Computed values

Ti2MoNi in Fm-3m, #225 (on the lattice of Ti2MoAl) was studied in LDA, where its near-Fermi-level density of states (DOS, window half-width ≈ 0.2 eV) equals 0.578 states/eV per atom, its Fermi velocity averaged over the Fermi surface equals 3.199 10⁵ m/s and its maximum atom-resolved spin moment equals 0.000 Bohr magnetons.

V2Pt3Ir3 in P-6m2, #187 was studied in AM05, where its near-Fermi-level density of states (DOS, window half-width ≈ 0.2 eV) equals 0.806 states/eV per atom.

Within r2SCAN+SOC, TiWAl in Cmcm is found to have a near-Fermi-level density of states (DOS, window half-width ≈ 0.2 eV) of 0.640 states/eV per atom.

Experimentally, unstrained Fe3Ga (Fm-3m) has an ordered moment of 2.18 μB (for Fe, 298 K, site D). Within r2SCAN, D019 Fe3Ga (+0.8% uniaxial strain along [0001]) is found to have a near-Fermi-level density of states (DOS, window half-width ≈ 0.2 eV) of 0.564 states/eV per atom, a spin polarisation near the Fermi level of -32.25 %, a maximum atom-resolved spin moment of 2.627 Bohr magnetons, a strain energy of 0.689 meV atom⁻¹ and a uniaxial stress σ (positive in tension) of 2.167 GPa.

alpha-Ta2C in P-3m1 was studied in PBEsol, where its near-Fermi-level density of states (DOS, window half-width ≈ 0.2 eV) equals 0.237 states/eV per atom and its Fermi velocity averaged over the Fermi surface equals 4.457 10⁵ m/s.

FeSi in Pm-3m (+2% biaxial strain in the (110) plane) was studied in TPSS (remark: doubtful: the average over energy may be far from the value at the Fermi level itself, and can even change the other way), where its near-Fermi-level density of states (DOS, window half-width ≈ 0.2 eV) equals 0.341 states/eV per atom.

Within r2SCAN+D3(BJ), Hf3SSe4Te in P3m1 (-1% uniaxial strain along [11-20]) is found to have a near-Fermi-level density of states (DOS, window half-width ≈ 0.2 eV) of 0.154 states/eV per atom, a strain energy of 0.936 meV atom⁻¹ and a uniaxial stress σ (positive in tension) of -1.178 GPa.

V3Re5 in P4/mmm, #123 was studied in LDA, where its near-Fermi-level density of states (DOS, window half-width ≈ 0.2 eV) equals 0.793 states/eV per atom.

Within SOGGA, Y2Pt2Sn in Immm, #71 is found to have a near-Fermi-level density of states (DOS, window half-width ≈ 0.2 eV) of 0.667 states/eV per atom, a direction-averaged ω_p of 4.059 eV and a bulk resistivity × MFP, directional mean of 15.72 10⁻¹⁶ Ω m².

ZnSiAs2 in R3m (at 1.5 GPa) was studied in MGGAC, where its near-Fermi-level density of states (DOS, window half-width ≈ 0.2 eV) equals 0.039 states/eV per atom.

Within PBEsol, ErPtBi in F-43m, #216 (on the lattice of ErPtSb) is found to have a near-Fermi-level density of states (DOS, window half-width ≈ 0.2 eV) of 2.677 states/eV per atom, a Fermi velocity averaged over the Fermi surface of 0.696 10⁵ m/s, a spin polarisation near the Fermi level of -90.96 % and a maximum atom-resolved spin moment of 2.624 Bohr magnetons.

ScHfN in P-6m2 was studied in LDA, where its near-Fermi-level density of states (DOS, window half-width ≈ 0.2 eV) equals 0.366 states/eV per atom.

When Sr2Cr3As2O2 (I4/mmm) at ambient pressure is measured, the ordered moment is 3.1 μB (for Cr, 4 K, neutron powder diffraction). Sr2Cr3As2O2 in I-4m2, #119 (at 4 GPa) was studied in PBEsol, where its near-Fermi-level density of states (DOS, window half-width ≈ 0.2 eV) equals 0.398 states/eV per atom, its spin polarisation near the Fermi level equals 35.22 % and its maximum atom-resolved spin moment equals 2.601 Bohr magnetons.

Sn4CdS3Se2 in I4mm (on the lattice of Pb4CdS3Se2) was studied in vdW-DF-cx, where its near-Fermi-level density of states (DOS, window half-width ≈ 0.2 eV) equals 0.035 states/eV per atom.

Within rev-vdW-DF2, PtAu5 in C2/m, #12 is found to have a near-Fermi-level density of states (DOS, window half-width ≈ 0.2 eV) of 0.335 states/eV per atom.

Within r2SCAN+D3(BJ), Y2RuZn2 in I4/mmm, #139 (remark: doubtful) is found to have a near-Fermi-level density of states (DOS, window half-width ≈ 0.2 eV) of 0.339 states/eV per atom.

Ti3Mo2 in R-3m, #166 (-1% biaxial strain in the (0001) plane) was studied in r2SCAN-L, where its near-Fermi-level density of states (DOS, window half-width ≈ 0.2 eV) equals 1.288 states/eV per atom, its strain energy equals 3.603 meV atom⁻¹ and its mean in-plane stress σ_∥ (positive = tensile) equals -3.007 GPa.

Within LDA, Hf2Nb5 in R-3m, #166 is found to have a near-Fermi-level density of states (DOS, window half-width ≈ 0.2 eV) of 1.526 states/eV per atom.

Ag2Au in I4/mmm, #139 was studied in SCAN, where its near-Fermi-level density of states (DOS, window half-width ≈ 0.2 eV) equals 0.276 states/eV per atom and its Fermi velocity averaged over the Fermi surface equals 11.92 10⁵ m/s.

Ti6Zn2As in P-62m, #189 was studied in r2SCAN, where its near-Fermi-level density of states (DOS, window half-width ≈ 0.2 eV) equals 0.860 states/eV per atom.

Sn2HfTe6 in C2/m, #12 (on the lattice of Sn2TiTe6) was studied in r2SCAN+rVV10, where its near-Fermi-level density of states (DOS, window half-width ≈ 0.2 eV) equals 0.449 states/eV per atom.

Within HSE06, Co2HfSi2 in I4/mmm, #139 (+3.6% shear strain between [100] and [001]) is found to have a near-Fermi-level density of states (DOS, window half-width ≈ 0.2 eV) of 0.286 states/eV per atom, a strain energy of 7.151 meV atom⁻¹ and a stress in shear of 4.922 GPa.

Pd5InP in P4/mmm was studied in PBEsol, where its near-Fermi-level density of states (DOS, window half-width ≈ 0.2 eV) equals 0.148 states/eV per atom.

Within LDA, WC-type HfS in P-6m2 (-1.2% biaxial strain in the (11-20) plane) is found to have a near-Fermi-level density of states (DOS, window half-width ≈ 0.2 eV) of 0.074 states/eV per atom.